DFT results

When Pd5Cu2 (C2/m) is calculated with GGA-PBE, the atomic volume is 14 A^3/atom.

When Sc3NiBC3 (Cm, no. 8) is calculated with GGA-PBE, the atomic volume is 12 A^3/atom.

We ran r2SCAN meta-GGA on CdGePSb (R3m, no. 160) and found that its atomic volume is 27 A^3/atom.

When Nb3C2 (P6_3/mmc, no. 194) is calculated with PET-MAD-S 1.6 (machine-learned potential), the atomic volume is 13 A^3/atom.

When TlTaO4 (Cmc21) is calculated with GGA-PBE, the atomic volume is 14 A^3/atom.

We ran GGA-PBEsol on Bi3SbSe3Te3 (Cm, no. 8) (+3% (001) biaxial strain) and found that its atomic volume is 31 A^3/atom.

When MgCNi3 (Pm-3m) (+1.6% uniaxial strain along [001]) is calculated with GGA-PBE, the atomic volume is 11 A^3/atom.

When ordered Ba0.5Sr0.5FCl (Imma, no. 74) is calculated with GGA-PBE, the atomic volume is 22 A^3/atom.

We ran GGA-PBE on 2H-SiC (P6_3mc, no. 186) and found that its atomic volume is 10 A^3/atom. When it is measured, the volume is 10.34 Å³/atom (diffraction).

We ran GGA-PBE on fcc Mg and found that its atomic volume is 23 A^3/atom. As measured, Mg (P63/mmc) has a volume of 23.24 Å³/atom (diffraction).

When ScAl2N3 (P6_3mc, no. 186) is calculated with GGA-PBE, the atomic volume is 12 A^3/atom.

We ran SevenNet-l3i5+D3(BJ) (machine-learned potential) on SrCaSn2O6 (P4/mmm) and found that its atomic volume is 13 A^3/atom.

When Cr7MoN8 (Cm, no. 8) (+1.5% (001) biaxial strain) is calculated with MACE-MPA-0 (machine-learned potential), the atomic volume is 9 A^3/atom.

We ran GGA-PBEsol on ilmenite-type NaBiO3 and found that its atomic volume is 15 A^3/atom. As measured, it has a volume of 14.31 Å³/atom (diffraction).

We ran GGA-PBEsol on ordered AgIn0.5Al1.5 (Fmm2, no. 42) and found that its atomic volume is 18 A^3/atom.

We ran SevenNet-l3i5 (machine-learned potential) on MnFePtNi (Pmmm) and found that its atomic volume is 13 A^3/atom.

We ran SevenNet-l3i5 (machine-learned potential) on ordered In0.2Ga0.4Al0.4P (Imm2, no. 44) and found that its atomic volume is 22 A^3/atom.

When α-GaN (+0.8% (10-10) biaxial strain) is calculated with PET-OMAD-S+D3(BJ) (machine-learned potential), the atomic volume is 11 A^3/atom. Experiment gives unstrained GaN (P63mc) a volume of 11.52 Å³/atom (diffraction).

We ran SevenNet-0+D3(BJ) (machine-learned potential) on ordered InGa0.5Al0.5O3 (R3, no. 146) (+3% (10-10) biaxial strain) and found that its atomic volume is 11 A^3/atom.

When Sr3ReH7 (P6_3/mmc, no. 194) is calculated with GGA-PBEsol, the atomic volume is 15 A^3/atom.

We ran PET-OMAD-S (machine-learned potential) on HP3-SiS2 (-0.8% (001) biaxial strain) and found that its atomic volume is 22 A^3/atom. In the lab, unstrained SiS2 (I-42d) shows a volume of 21.34 Å³/atom (diffraction).

When Ni3Hg2Ga (P4/mmm, no. 123) is calculated with GGA-PBE, the atomic volume is 15 A^3/atom.

When hexagonal Ag2O (P-3m1, no. 164) is calculated with DFT-LDA, the atomic volume is 13 A^3/atom. Experimentally, Ag2O (Pn-3m) has a volume of 17.50 Å³/atom (diffraction).

We ran PET-MAD-S 1.6 (machine-learned potential) on InGa2AsSb2 (I-4m2, no. 119) and found that its atomic volume is 29 A^3/atom.